According to r2SCAN+rVV10, a substitutionally disordered alloy of Mo(Se₁₋ₓOₓ)₂ (x = 0.0715) (R3m) has a volume per atom of 20.3 Å^3/atom. At the DFT (r2SCAN) level, a random alloy of InLuO3 (Ia-3) shows a volume per atom of 13.5 Å^3/atom. At the DFT (r2SCAN) level, a random alloy of Al3.5Ir0.5C3 (R-3m) shows a volume per atom of 11.7 Å^3/atom. According to DFT (r2SCAN), ordered Ga₀.₂₅Al₀.₇₅N (Pmn2₁) has a volume per atom of 10.7 Å^3/atom. At the DFT (r2SCAN) level, a substitutionally disordered alloy of Ni₁.₅Nb₁.₅P (I4̄) (remark: The cell didn't keep the structure that is given, since its atoms moved up to 1.6 Å from their sites, so its values are those of a distorted form) shows a volume per atom of 13.8 Å^3/atom. According to DFT (r2SCAN), a random alloy of Nb1.5Cr0.5AlC (P63/mmc) has a volume per atom of 13.9 Å^3/atom. At the DFT (r2SCAN) level, a random alloy of Sn0.619Ti0.381O2 (P42/mnm) shows a volume per atom of 11.5 Å^3/atom. At the DFT (r2SCAN) level, YLaS₃ (P2₁/m) shows a volume per atom of 23.9 Å^3/atom. At the r2SCAN+rVV10 level, SnPuBr₆ (C2/m) shows a volume per atom of 34.4 Å^3/atom. According to r2SCAN+rVV10, Ga₂Te₂Se (Cc) has a volume per atom of 29.5 Å^3/atom. At the r2SCAN+rVV10 level, Nb₃TeI₄Cl₃ (P3m1) shows a volume per atom of 29.4 Å^3/atom. According to r2SCAN+rVV10, a substitutionally disordered alloy of Sn(S₁₋ₓTeₓ)₂ (x = 0.2595) (P3̄m1) has a volume per atom of 26.1 Å^3/atom. At the DFT (r2SCAN) level, a random alloy of Ca0.5Sr0.5MoO4 (I41/a) shows a volume per atom of 13.8 Å^3/atom. At the r2SCAN+rVV10 level, a random alloy of CdGe0.75Si0.25As2 (I-42d) shows a volume per atom of 24.6 Å^3/atom. At the r2SCAN+rVV10 level, AuSrBa (I4mm) shows a volume per atom of 37.7 Å^3/atom. According to r2SCAN+rVV10, a random alloy of Ge0.25Sn0.75Se (Pnma) has a volume per atom of 26.4 Å^3/atom. Measurements on TaYO4 (P2/c) find a volume of 12.21 Å³/atom (diffraction). According to DFT (r2SCAN), M-TaYO₄ has a volume per atom of 12.3 Å^3/atom. In the lab, MoZnO4 (P-1) shows a volume of 14.27 Å³/atom (diffraction). According to DFT (r2SCAN), MoZnO₄ (P2/c) has a volume per atom of 10.9 Å^3/atom. According to DFT (r2SCAN), Ta5Ni4P4 (I4/m) has a volume per atom of 13.2 Å^3/atom. According to DFT (r2SCAN), a substitutionally disordered alloy of ZrₓHf₁₋ₓVSi (x = 0.5) (P4/nmm) has a volume per atom of 16.1 Å^3/atom. According to DFT (r2SCAN), a substitutionally disordered alloy of In₂Si₁.₈Ge₀.₂O₇ (C2/m) has a volume per atom of 12.1 Å^3/atom. According to r2SCAN+U+rVV10, Mn(AsF6)2 (P-1) has a volume per atom of 12.2 Å^3/atom. According to r2SCAN+rVV10, Tl₂LiAsS₄ (Fddd) has a volume per atom of 25.9 Å^3/atom. At the DFT (r2SCAN) level, a substitutionally disordered alloy of (BaₓSr₁₋ₓ)₂Nb₅O₉ (x = 0.75) (P4/mmm) shows a volume per atom of 13.3 Å^3/atom. In experiments on Sc2GeO5 (C2/c), the volume is 12.69 Å³/atom (diffraction). At the DFT (r2SCAN) level, Sc₂GeO₅ (C2/c) shows a volume per atom of 12.7 Å^3/atom. According to DFT (r2SCAN), a random alloy of GaP0.5As0.5 (P63mc) has a volume per atom of 21.4 Å^3/atom. In experiments on Ca2N (R-3m), the volume is 24.02 Å³/atom (298 K, diffraction). According to r2SCAN+rVV10, Ca₂N (R3̄m) has a volume per atom of 23.7 Å^3/atom. According to r2SCAN+rVV10, Nb₂AgSe₂S₄ (C2/m) has a volume per atom of 20.8 Å^3/atom. At the DFT (r2SCAN) level, a substitutionally disordered alloy of AlₓSc₁₋ₓN (x = 0.933) (P6₃mc) shows a volume per atom of 10.6 Å^3/atom. When TaO2 (I41/a) is measured, the volume is 11.31 Å³/atom (diffraction). According to DFT (r2SCAN), TaO₂ (P2₁/c) has a volume per atom of 11.7 Å^3/atom. According to r2SCAN+rVV10, a substitutionally disordered alloy of SnS₁₋ₓTeₓ (x = 0.625) (Pnma) has a volume per atom of 29.7 Å^3/atom. According to r2SCAN+rVV10, a substitutionally disordered alloy of PbₓY₁₋ₓTe (x = 0.5) (Fm3̄m) (remark: The cell didn't keep the structure that is given, since its atoms moved up to 2.0 Å from their sites, so its values are those of a distorted form) has a volume per atom of 33.9 Å^3/atom.